Simulation summary

MgAg2Cu (space group Fm-3m) was studied in MACE-MPA-0 (machine-learned potential), where its cell volume per atom equals 17 Å³ per atom.
the Ti8C2N(001) surface (space group #12) (film thickness 4.5 Å) was studied in PBEsol, where its DOS within ~0.2 eV of EF equals 1.423 states/eV per atom.
Within HSE06+D3, In2AlGa3Se6 (space group #8) is found to have a mixing enthalpy with respect to C2/m InGa2Se3 and C2/m InAl2Se3 of -3.367 meV per atom.
the NaAlSe2(110) surface (space group #122) (film thickness 7.0 Å) was studied in PBEsol+D3, where its electron affinity (EA) equals 2.6 eV.
Mn6WFe (space group #38) was studied in PBEsol (remark: doubtful), where its theoretical band gap equals 0.0 eV.
When undoped Sr2GeSe4 (Ama2) is measured, the band gap is 2.0 eV (optical). As substituting for Se (3-fold site) in Sr2GeSe4 (space group Ama2) (1 in 16) was studied in HSE06, where its theoretical max. energy gap near EF equals 1.199 eV, its theoretical HOMO-LUMO energy gap ΔEHL equals 1.199 eV, its total spin magnetic moment of the cell equals 1 μ_B and its largest local spin magnetic moment μ_spin equals 0.401 μ_B.
Within PBEsol, Sc5IrPt4 (space group #123) is found to have a lowest ω_opt(Γ) (< 0 if imaginary) of 45.05 cm-1.
Within PBEsol, the V2O3(11-20) surface (space group #148) (film thickness 9.5 Å) is found to have a DOS within ~0.2 eV of EF of 0.522 states/eV per atom and a largest local spin magnetic moment μ_spin of 1.424 μ_B.
Ga3AlNP3 (space group Pmm2) was studied in HSE06, where its theoretical max. energy gap near EF equals 1.502 eV and its theoretical HOMO-LUMO energy gap ΔEHL equals 1.502 eV.
The (010) surface of MgCu2SiSe3Te (space group Cm) (16.3 Å film) was studied in PBEsol, where its theoretical minimum direct energy gap equals 1.346 eV.
The (101) surface of CaY2As2 (space group P4/mbm) (10.5 Å film) was studied in HSE06, where its valence band maximum below the vacuum level equals 3.2 eV.
Fe3Al2 (space group Fdd2) was studied in r2SCAN, where its DOS within ~0.2 eV of EF equals 0.523 states/eV per atom, its spin polarization near the Fermi level equals -51.79 % and its largest local spin magnetic moment μ_spin equals 2.486 μ_B.